PBEsol gives triclinic BPO4 [No. 1] a V/N of 10.1 Å³/atom. Experiment gives BPO4 (P3121) a volume of 9.48 Å³/atom (diffraction).

SevenNet-l3i5 (machine-learned potential) predicts that InAlO3 [I4/mcm] has a V/N of 10.1 Å³/atom.

PBE predicts that orthorhombic In2CuAg5 [No. 25] (+2% uniaxial strain along [010]) has a V/N of 18.3 Å³/atom.

PBEsol predicts that tetragonal ordered Hf0.5Zr0.5SiO4 [No. 119] (+3% biaxial strain in the (001) plane) has a V/N of 11.4 Å³/atom.

SevenNet-l3i5+D3(BJ) (machine-learned potential) predicts that rhombohedral NaSbSe2 [No. 166] has a V/N of 24.9 Å³/atom.

PET-OMat-S (machine-learned potential) predicts that L10 VIr [P4/mmm] (+0.75% biaxial strain in the (001) plane) has a V/N of 14.0 Å³/atom. Experimentally, unstrained VIr (P4/mmm) has a volume of 14.00 Å³/atom (diffraction).

MACE-MPA-0 (machine-learned potential) gives Pb2RuSnO6 [I4/m] a V/N of 13.3 Å³/atom.

PBE predicts that W2MoCrN4 [Cm] (remark: doubtful) has a V/N of 9.8 Å³/atom.

PET-OMAD-S (machine-learned potential) predicts that tetragonal Al4CuRu [No. 123] (+0.75% biaxial strain in the (110) plane) has a V/N of 16.4 Å³/atom.

PBEsol predicts that trigonal Mo4WZrN6 [No. 156] (+3% uniaxial strain along [1-100]) has a V/N of 10.3 Å³/atom.

PET-OMAD-S (machine-learned potential) gives Nb4Hf2C3 [C2/m] a V/N of 14.5 Å³/atom.

PBE predicts that Li2AuGa [F-43m] has a V/N of 15.2 Å³/atom. As measured, it has a volume of 14.81 Å³/atom (diffraction).

r2SCAN predicts that Nb4C3Si MAX phase (-3% uniaxial strain along [0001]) has a V/N of 12.4 Å³/atom.

PBE predicts that trigonal Bi2Ag3SbSe6 [No. 164] has a V/N of 24.9 Å³/atom.

PET-OMat-S+D3(BJ) (machine-learned potential) gives rhombohedral BiSbTe3 [No. 160] (R3m order with 33% unlike pairs) a V/N of 32.9 Å³/atom.

PET-MAD-S 1.6 (machine-learned potential) predicts that monoclinic SnCu2Ag [No. 6] (+0.8% uniaxial strain along [010]) has a V/N of 15.8 Å³/atom.

PET-OMAD-S (machine-learned potential) predicts that rhombohedral ordered Mg0.2Zn0.8O [No. 160] (-1.5% biaxial strain in the (0001) plane) has a V/N of 11.6 Å³/atom.

PBE predicts that orthorhombic PdAuTa2 [No. 47] has a V/N of 17.0 Å³/atom.

PBE predicts that A15 Ti3Sb has a V/N of 17.8 Å³/atom. When Ti3Sb (Pm-3n) is measured, the volume is 17.76 Å³/atom (diffraction).

MS2 gives tetragonal Pb2Ru2Th [No. 139] a V/N of 22.2 Å³/atom.

optB88-vdW gives tetragonal SbTe4 [No. 124] a V/N of 34.6 Å³/atom.

LDA gives Pb4SnS3Te2 [I4mm] (-2% uniaxial strain along [110]) a V/N of 27.5 Å³/atom.

r2SCAN+D3(BJ)-ATM gives Mo3ReS5Se3 [P3m1] a V/N of 19.1 Å³/atom.

PET-OMat-S (machine-learned potential) predicts that hexagonal NiB [No. 194] (+1% biaxial strain in the (0001) plane) has a V/N of 8.6 Å³/atom. Experimentally, unstrained NiB (Cmcm) has a volume of 8.02 Å³/atom (diffraction).

PBE gives tetragonal Fe2Sr2OS2F2 [No. 139] (+1% uniaxial strain along [100]) a V/N of 16.5 Å³/atom. Experiment gives unstrained Fe2Sr2OS2F2 (I4/mmm) a volume of 16.32 Å³/atom (293 K, diffraction).

LDA predicts that trigonal ordered HgSe0.5Te0.5 [No. 156] has a V/N of 30.8 Å³/atom.

PBE predicts that rhombohedral IrLaPb2O6 [No. 148] has a V/N of 15.5 Å³/atom.

PBE gives C54-TiSi2 (at 7.5 GPa) a V/N of 13.5 Å³/atom. As measured, TiSi2 (Fddd) at ambient pressure has a volume of 14.14 Å³/atom (diffraction).

SevenNet-l3i5 (machine-learned potential) gives orthorhombic ordered In0.5Ga0.5As0.5P0.5 [No. 24] a V/N of 25.1 Å³/atom.

PBE gives Sc5InN6 [C2/m] (-1.6% biaxial strain in the (001) plane) a V/N of 11.5 Å³/atom.

vdW-DF2 gives hexagonal ordered Hg0.5Zn0.5Se [No. 186] a V/N of 30.3 Å³/atom.

PBE predicts that rock salt GeS [No. 225] has a V/N of 20.1 Å³/atom. When GeS (Pnma) is measured, the volume is 20.48 Å³/atom (diffraction).